formula & space group & system & method & volume [Å³/atom] & lab value \\
\hline
In3PAs2 & No. 156 & -1.5% biaxial strain in the (0001) plane & GGA-PBE & 27.7 & - \\
Sc2YN3 & No. 139 & - & AM05 & 12.4 & - \\
AlYN2 & No. 156 & - & GGA-PBEsol & 14.0 & - \\
TaSbO5 & No. 107 & at 4.5 GPa & GGA-PBE & 18.1 & - \\
In2GaP2As & Imm2 & - & PBE+D3 & 25.2 & - \\
rock-salt cupric oxide & - & at 8 GPa & GGA-PBE & 9.2 & CuO (C2/c) at ambient pressure: volume 10.13 Å³/atom (diffraction) \\
BiRuSr2O6 & No. 123 & - & SevenNet-l3i5 (machine-learned potential) & 14.7 & - \\
Ru3PbO8 & No. 12 & - & GGA-PBEsol & 11.3 & - \\
LuAlO3 & No. 12 & - & MACE-MPA-0+D3(BJ) (machine-learned potential) & 12.7 & - \\
ordered Sn0.25Ge0.75 & No. 160 & - & GGA-PBEsol & 25.8 & - \\
niobium arsenide & No. 225 & - & revPBE & 18.5 & NbAs (I41md): volume 17.39 Å³/atom (diffraction) \\
WZr2HfC4 & No. 8 & - & PET-OMAD-S (machine-learned potential) & 11.8 & - \\
ScAlO3 & Cm & - & MACE-MPA-0 (machine-learned potential) & 11.0 & ScAlO3 (Pnma): volume 9.30 Å³/atom (293 K, diffraction) \\
tin monosulfide & No. 216 & - & GGA-PBEsol & 32.9 & SnS (Pnma): volume 24.54 Å³/atom (diffraction) \\
beta-Sb2Te3 & C2/m & at 2 GPa & PBE+D3(BJ) & 29.3 & Sb2Te3 (R-3m) at ambient pressure: volume 31.24 Å³/atom (diffraction) \\
NbWMo2Se8 & Pmm2 & +1.5% biaxial strain in the (010) plane & rev-vdW-DF2 & 21.8 & - \\
InAg2Ge & No. 225 & - & GGA-PBEsol & 18.9 & - \\
LiMg14Ti & Amm2 & - & GGA-PBEsol & 21.7 & - \\
TiTa3Co8 & P3m1 & - & GGA-PBEsol & 12.1 & - \\
CuMnSb & I-4m2 & +2% uniaxial strain along [001] & GGA-PBEsol & 17.9 & - \\
GeGa2Te4 & No. 166 & at 1.5 GPa & DFT-LDA & 25.0 & - \\
Sn2AuCu2Ag & No. 107 & - & GGA-PBE & 18.9 & - \\
Cd3MgS2Se2 & No. 8 & - & DFT-LDA & 25.3 & - \\
MgAg2In & Fm-3m & - & GGA-PBE & 19.5 & - \\